HSE06 gives GaAl$_4$P$_2$Sb$_3$ (Imm2, orthorhombic) a calculated widest band gap in the vicinity of the Fermi level of 1.376 eV and a calculated energy gap between occupied and unoccupied states of 1.376 eV. HSE06 gives Cs$_2$TeO$_2$F$_4$ (C2/m, monoclinic) a calculated widest band gap in the vicinity of the Fermi level of 5.233 eV and a calculated energy gap between occupied and unoccupied states of 5.233 eV. HSE06 predicts that a neutral Ag-site vacancy (site 2 of 2) in CsRbAg$_2$HfSe$_4$ (P2, monoclinic) (36-atom cell) has a calculated widest band gap in the vicinity of the Fermi level of 2.669 eV and a calculated energy gap between occupied and unoccupied states of 0.000 eV. HSE06 predicts that Cu incorporated on the Si sublattice in FeSi-type ruthenium monosilicide (P2$_1$3, cubic) (1 in 16) has a calculated widest band gap in the vicinity of the Fermi level of 0.355 eV and a calculated energy gap between occupied and unoccupied states of 0.000 eV. As measured, undoped RuSi (P213) has a band gap of 0.26 eV (electrical transport).